According to r²SCAN, CrSeI in Pmmn has a calculated E_gap of 0.42 eV.
According to DD-r2SCANH with spin-orbit coupling, defect chalcopyrite zinc indium telluride has a calculated E_gap of 1.63 eV. In experiments on ZnIn2Te4 (I-4), the band gap is 1.4 eV (roughly, a direct gap, at an unstated temperature, by optical absorption).
According to r²SCAN, the manganese scandium sulfide Mn2Sc7S10 in C2/m, no. 12 has a calculated E_gap of 0.00 eV.
At the HSE level, Ca2Zn2P2Te in R3m, no. 160 shows a calculated E_gap of 1.44 eV.
According to r²SCAN, Eu2SiO4 in P21/m has a calculated E_gap of 0.48 eV. Experiment gives Eu2SiO4 (P21/c) a band gap of 2.5 eV (295 K, optical absorption edge).
At the r²SCAN level, cesium permanganate (CsMnO4) in I4_1/amd, no. 141 (spin polarisation off) shows a calculated E_gap of 2.35 eV.
According to HSE06+D3, BaTh2SeS4 in I4/mcm, no. 140 has a calculated E_gap of 1.50 eV.
At the GGA-PBE level, the strontium bismuth oxide SrBi2O6 in P-31m, no. 162 shows a calculated E_gap of 1.18 eV. In the lab, it shows an optical gap of 2.0 eV (diffuse reflectance).
According to HSE, BaTaCN in P4/nmm, no. 129 has a calculated E_gap of 0.00 eV.
At the DD-r2SCANH with spin-orbit coupling level, LuAP (LuAlO3) in P6_3/mmc, no. 194 shows a calculated E_gap of 6.72 eV.
According to r2SCAN+U, manganese sesquioxide (Mn2O3) in C2/m, no. 12 has a calculated E_gap of 1.27 eV. When Mn2O3 (ζ, perovskite, P-1) is measured, the band gap is 0.45 eV (direct).
At the r²SCAN level, the barium ruthenium oxide BaRu2O6 in P6_3/mmc, no. 194 shows a calculated E_gap of 0.90 eV.
At the rev-vdW-DF2 level, Sb2TeSe2 in R3m, no. 160 shows a calculated E_gap of 0.30 eV.
According to HSE, CsInTe2 in I4/mcm has a calculated E_gap of 1.93 eV. When it is measured, the band gap is 2.16 eV.
At the HSE level, silver(I) bromide (AgBr) in Pm-3m, no. 221 shows a calculated E_gap of 0.43 eV. Experiment gives AgBr (Fm-3m) a band gap of 2.5 eV (powder, UV-vis diffuse reflectance).
At the HSE level, bromine nitrate (NO3Br) in P2_1, no. 4 shows a calculated E_gap of 4.03 eV.